Sn$_2$ZrS$_3$Se$_3$ in P3m1, at 1 GPa by LDA => computed minimum vertical band gap 0.994 eV
TlPS3 in Immm by revPBE0 => computed minimum vertical band gap 3.603 eV
Hg$_2$AlBiO$_6$ in R3, fixed Cd$_2$AlBiO$_6$ cell by HSE => computed minimum vertical band gap 1.481 eV
ordered AlP$_{0.4}$As$_{0.6}$ in I-4m2, biaxial ε$_∥$ = +2%, (110) plane by HSE => computed minimum vertical band gap 2.193 eV
BN in Fmm2, biaxial ε$_∥$ = -2%, (010) plane by LDA => computed minimum vertical band gap 4.541 eV; vs experimental value: BN (hexagonal (layered), P63/mmc): smallest direct gap = 6.42 eV (film, 300 K, photocurrent excitation spectroscopy)
Mg4SSeTe2 in P3m1 by OFR2 => computed minimum vertical band gap 2.040 eV
C4F12P2 in P-1 by HSE06+D3(BJ) => computed minimum vertical band gap 5.387 eV, VRH shear modulus G 2.64 GPa, VRH Young's modulus 6.85 GPa, Poisson's ratio (Voigt–Reuss–Hill average) 0.295
cubic perovskite BaZrO$_3$, +2% uniaxial deformation along [001], cell otherwise fixed by HSE => computed minimum vertical band gap 4.849 eV; vs experimental value: unstrained BaZrO3 (cubic perovskite, Pm-3m): smallest direct gap = 4.89 eV (UV-visible transmittance)
Ba$_2$YTaO$_6$ in C2/m by GGA-PBEsol => computed minimum vertical band gap 3.599 eV; vs experimental value: Ba2YTaO6 (Fm-3m): band gap = 4.6 eV (powder, diffuse reflectance)
ordered MgZn$_{0.5}$Cd$_{0.5}$PtO$_4$ in Imm2, +1% uniaxial deformation along [010], cell otherwise fixed by DD-RSH-CAM => computed minimum vertical band gap 3.977 eV
CdMoN$_2$ in P6$_3$mc, fixed ZnMoN$_2$ cell by HSE (remark: doubtful) => computed minimum vertical band gap 1.672 eV
Cu$_2$SnTe$_3$ in Imm2, biaxial ε$_∥$ = -1.6%, (001) plane by HSE12s (remark: doubtful) => computed minimum vertical band gap 0.437 eV
chalcopyrite MgSnAs$_2$, fixed CdSnAs$_2$ cell by HSE => computed minimum vertical band gap 1.154 eV
AsNO in Cc by HSE => computed minimum vertical band gap 4.896 eV
ordered Ga$_2$CS$_{0.5}$Se$_{0.5}$ in I-4 by HSE => computed minimum vertical band gap 2.251 eV
LaSF in P4/nmm by HSE => computed minimum vertical band gap 2.338 eV; vs experimental value: band gap = 2.71 eV (powder, diffuse reflectance)